Calculated properties

PBEsol predicts that GeSn$_5$N$_8$ (F$\bar{4}$3m) (uniaxial strain ε = -1.5% along [001]) has a V/N of 12.6 Å^3/atom. PBE gives La$_2$MnSi$_3$ (P6/mmm) a cell length a of 8.327 Å and a c lattice constant of 4.361 Å. PBE predicts that MnPtNi$_6$ (P4/mmm) (P = 10 GPa) has a density of electronic states g(E) within roughly 0.2 eV on either side of the Fermi level of 1.490 states/eV per atom, an electron spin polarization in an energy window around E$_F$ of -37.15 % and a largest atomic spin magnetic moment of 3.142 μ_B. HSE06@PBE predicts that Mg2GeSiO6 (R3) has a calculated minimum direct energy gap of 6.561 eV. PET-OMat-S (machine-learned potential) predicts that manganese ditelluride (MnTe$_2$) (Pa$\bar{3}$) (using the RuTe$_2$ cell parameters) has a bulk modulus B$_0$ of 45 GPa. In the lab, unstrained MnTe2 (pyrite, Pa-3) shows a bulk modulus of 32.4 GPa. MACE-MPA-0 (machine-learned potential) gives SnMoO$_4$ (Cmmm) ((001) plane strained biaxially by +1.5%, remaining dimensions unchanged) a total energy per atom referenced to zero strain of 6.212 meV atom⁻¹ and an average of the two in-plane principal stresses (tension taken as positive) of 5.114 GPa. PBEsol predicts that YScIn$_2$N$_4$ (Pmmm) has a bulk modulus B$_0$ of 174 GPa. PW91 predicts that ZrGeSi$_2$O$_8$ (C2) has a CBM effective mass of 0.74 mₑ. PBEsol gives GdAlO3 (R-3c) a calculated band gap E$_g$ of 3.10 eV. Experiment gives GdAlO3 (Pnma) an optical gap of 7.08 eV (host exciton energy). vdW-DF-cx gives an isolated sheet of GeSb$_2$Se$_4$ (biaxial in-plane strain ε = -0.8%) (remark: doubtful) an electron affinity of 4.59 eV. LDA predicts that γ-triphosphorus pentanitride (biaxial ε$_∥$ = -1.2%, (001) plane) has a total energy per atom referenced to zero strain of 5.084 meV atom⁻¹ and an average of the two in-plane principal stresses (tension taken as positive) of -7.340 GPa. PBE predicts that ZrNb3Mo2N6 (P3m1) (-1.2% biaxial strain in the (0001) plane) has a strain component in the direction normal to (0001) of 0.570 %. PBEsol predicts that Cu2CdSnTe4 (I-42m) (at 1.5 GPa) has a (V − V$_0$)/V$_0$ of -2.709 %. PBE gives Ca$_4$ScFe (Pnma) a cell length a of 7.253 Å, a cell length b of 16.21 Å and a c lattice constant of 6.504 Å. GFN1-xTB (tight binding) predicts that SiSn (P$\bar{6}$m2) has a C$_{44}$ of 19.29 GPa, a Poisson's ratio from the Hill-averaged bulk and shear moduli of 0.348, a theoretical Vickers hardness (H$_v$, empirical model) of 3.538 GPa, a v$_L$ (polycrystal) of 4.745 km/s, a transverse elastic wave velocity in the polycrystal of 2.289 km/s and an elastic-constant Debye temperature T$_D$ of 254.5 K. PET-MAD-S 1.6 (machine-learned potential) predicts that TaMo$_6$ (Fmmm) (uniaxial strain ε = +3% along [010]) has a V/N of 16.3 Å^3/atom. LDA+SOC gives Ba$_2$SbI (P4/mmm) ((001) plane strained biaxially by +2.4%, remaining dimensions unchanged) a calculated band gap E$_g$ of 0.00 eV. PBEsol+D3 gives Cd$_7$HgS$_8$ (Cm) a CBM effective mass of 0.11 mₑ. PBEsol predicts that RuCu$_2$Al$_6$ (I4/mmm) (biaxial ε$_∥$ = +3%, (001) plane) has a density of electronic states g(E) within roughly 0.2 eV on either side of the Fermi level of 0.438 states/eV per atom and an average of the two in-plane principal stresses (tension taken as positive) of 4.716 GPa. PBEsol gives PbCaRuO$_4$ (I4mm) a formation energy of -1.60 eV/atom. PBE gives HfRu$_3$ (Pm$\bar{3}$m) (remark: doubtful) a net magnetization of 0.00 Bohr magnetons per atom. PBEsol gives Ga$_3$In$_2$Sb$_5$ (Imm2) a V/N of 30.9 Å^3/atom. PBE predicts that SnSi$_2$Ge$_3$ (P3m1) (biaxial ε$_∥$ = -2.4%, (11$\bar{2}$0) plane) has a strain component in the direction normal to (11$\bar{2}$0) of 1.539 %. LDA gives MgGeN2 (R3m) (-1% biaxial strain in the (0001) plane) a V/N of 11.5 Å^3/atom.